{"formula": "TbNi2Sn2", "sg": "P21/m", "xc": "PBE", "remark": "4f moments left out", "net magnetic moment [μB per atom]": 0.00}
{"formula": "RbKO", "sg": "P4/nmm", "xc": "r2SCAN", "net magnetic moment [μB per atom]": 0.00}
{"formula": "CaMn6O10", "sg": "C2", "xc": "PBE+U", "largest atomic moment [μB]": 4.20, "magnetisation [T]": 0.87, "lead of parallel spins over the best other order [meV per magnetic atom]": -14}
{"formula": "Na3Ag2Br5", "sg": "I4/mmm", "xc": "HSEsol", "theoretical least direct gap [eV]": 3.94, "density [g/cm³]": 4.63, "energy above competing phases [meV/atom]": 5}
{"formula": "Cu3PtTe2I3", "sg": "P3m1", "xc": "HSE06 with spin-orbit coupling", "excess of the least direct gap over the band gap by HSE06 with spin-orbit coupling [eV]": 0.40, "narrowing of HSE06's band gap by spin-orbit coupling [eV]": 0.28}
{"formula": "CsAgCl2", "sg": "P2/m", "xc": "r2SCAN", "volume [Å³ per atom]": 33.9, "lab value": "CsAgCl2 (Cmcm): volume = 29.84 Å³/atom (diffraction)"}
{"formula": "Na2NiP2", "sg": "Cmcm", "xc": "r2SCAN", "volume [Å³ per atom]": 19.2}
{"formula": "Zr4SiP", "sg": "I422", "xc": "r2SCAN", "formation energy [eV per atom]": -1.00}